The (100) surface of Co2PtSi2 (P4/mbm) (9.9 Å film) was studied in PBEsol+SOC (remark: doubtful: it includes the strain energy of another functional's geometry), where its surface energy equals 2.30 J/m2.

TiCrP (P-62m) was studied in HSE06, where its energy of formation equals -0.76 eV/atom.

Within r²SCAN, a neutral tin vacancy (VSn) (site 2 of 2) in GeSiCSn (Pm) (32-atom supercell) is found to have a density of states within about 0.4 eV of the Fermi level of 0.220 states/eV per atom.

A (11-20) slab of ordered BaAgAs0.5Sb0.5 (P-6m2) (film thickness 4.7 Å) was studied in HISS, where its calculated smallest direct gap equals 1.568 eV.

Ni substituting for Pt in WPt4 (C2/m) (1 in 24) was studied in HSE06 (remark: doubtful: it includes the strain energy of another functional's geometry), where its substitution energy equals 0.33 eV.

Te substituting for Po in Cs2PoAt6 (Fm-3m) (1 in 4) was studied in PBEsol, where its substitution energy equals 0.31 eV.

Within HISS, a (001) slab of CaTiF6 (calcium hexafluorotitanate) (Fm-3m) (film thickness 4.1 Å) is found to have an electron affinity of 3.57 eV.

Within HSE06, a neutral Li interstitial in RbNa2H3 (Immm) (30-atom cell) is found to have a calculated widest gap near the Fermi level of 3.858 eV and a calculated gap between filled and empty levels of 0.000 eV.

Within r²SCAN, Zr3CoBi (P2_1/m) is found to have a shortest distance between two atoms of 2.355 Å.

Within r2SCAN+D3(BJ)+SOC, silicon incorporated on the sulfur sublattice (SiS) in CdI2-type hafnium disulfide (1 in every 18 substituted) (remark: doubtful: the moment doesn't fit the electron count, so bands are partly filled on this k-mesh) is found to have a net spin moment of the cell of 1.735 μB, a largest spin moment on one atom of 0.351 μB and a largest orbital moment on one atom, in size of 0.010 μB.

Within r²SCAN, the (010) surface of AlCu (P21/m) (6.0 Å film) is found to have a surface energy of 1.48 J/m2.

In substituting for Mg in bridgmanite (MgSiO3) (Pnma) (1 in 8) was studied in r²SCAN, where its substitution energy equals 6.68 eV.

The (110) surface of CoPt3 (P4/mmm) (5.8 Å film) was studied in PBEsol+DMFT, where its largest lasting moment of a d shell in the paramagnet equals 1.854 μB and its largest instantaneous moment of a d shell equals 2.010 μB.

Within r²SCAN, GdY3Sc4O12 (Pm) is found to have an energy of formation of -3.85 eV/atom.

A (010) film of Mg5Rh6Bi (about 13 Å thick ({110} on the underlying cubic axes), with Zn for the outermost Mg) was studied in PBEsol, where its mean distance to the nearest neighbour equals 2.627 Å, its height between the outermost atoms equals 11.10 Å and its distance from a replaced site to the nearest atom of the rest of the film equals 2.580 Å.

Within WC, L11 PdAg is found to have a density of states within about 0.4 eV of the Fermi level of 0.507 states/eV per atom.

A (100) slab of ordered Rb0.5Li0.5Cl (Cmcm) (film thickness 8.2 Å) was studied in HSEsol, where its calculated band gap equals 5.88 eV.

SrCd2Ge2 (I4/mmm) was studied in PET-OMAD-S (machine-learned potential), where its volume equals 23.2 Å³/atom. When it is measured, the volume is 24.18 Å³/atom (diffraction).

Within PBEsol, Hf6PtTe2 (P-62m) is found to have a volume of 20.5 Å³/atom.

ordered PbSnS1.5Se0.5 (Pm) was studied in B1WC (remark: doubtful), where its calculated widest gap near the Fermi level equals 0.346 eV and its calculated gap between filled and empty levels equals 0.346 eV.

B5N4P (Imm2) was studied in PET-OMat-S (machine-learned potential), where its energy of formation equals -0.78 eV/atom.

LaGa2Si2 (P-3m1) was studied in r2SCAN+SOC, where its density of states within about 0.4 eV of the Fermi level equals 0.365 states/eV per atom.

Within LDA, a (10-10) slab of Cu4Zn3Al2 (P-3m1) (film thickness 7.2 Å) (remark: doubtful: the cells may differ in a second way, such as a distortion that only some of them made, so their differences needn't come from the stated change) is found to have a work function of 4.59 eV.

A neutral antimony vacancy (VSb) (next to 2 Al and 2 In) in ordered In0.6Al0.4Sb (I-4m2) (30-atom supercell) was studied in PBEsol (remark: doubtful), where its net spin moment of the cell equals 0.332 μB and its largest spin moment on one atom equals 0.034 μB.

A neutral oxygen vacancy (VO) (site 1 of 8) in TiGeO4 (Cm) (36-atom supercell, referenced to the pure elements) was studied in MACE-MPA-0 (machine-learned potential), where its defect formation energy equals 3.84 eV.

Within r2SCAN+rVV10, titanium incorporated on the vanadium sublattice (Ti_{V}) (4-fold site) in V3C2 (Cmcm) (1 in every 18 substituted) is found to have a density of states within about 0.4 eV of the Fermi level of 0.458 states/eV per atom.

Within HSE06, a (010) slab of Tl4InI5 (Immm) (film thickness 3.4 Å) is found to have a surface energy of 0.10 J/m2.

Within PBEsol+DMFT, neutral xenon at an interstitial site (Xe_{i}) in VS2N3Br2 (P-1) (32-atom supercell) is found to have a largest lasting moment of a d shell in the paramagnet of 0.045 μB and a largest instantaneous moment of a d shell of 1.615 μB.

Gallium incorporated on the aluminum sublattice (GaAl) in TaIr3Al2 (P4/mmm) (1 in every 8 substituted) was studied in r²SCAN, where its substitution energy equals 1.15 eV.

Within HSE06, titanium incorporated on the molybdenum sublattice (TiMo) (site 2 of 2) in Zn3Mo2O9 (P2_1/m) (1 in every 4 substituted) is found to have a calculated widest gap near the Fermi level of 2.774 eV, a calculated gap between filled and empty levels of 0.527 eV, a net spin moment of the cell of 2 μB and a largest spin moment on one atom of 0.647 μB.

Within PET-OMAD-S (machine-learned potential), the (10-10) surface of C14 Mg2Lu (P63/mmc) (5.1 Å film) is found to have a surface energy of 0.93 J/m2.

Within LDA, RhPt3 (P4/mmm) is found to have a density of states within about 0.2 eV of the Fermi level of 1.853 states/eV per atom and a mean Fermi velocity of 3.323 10⁵ m/s.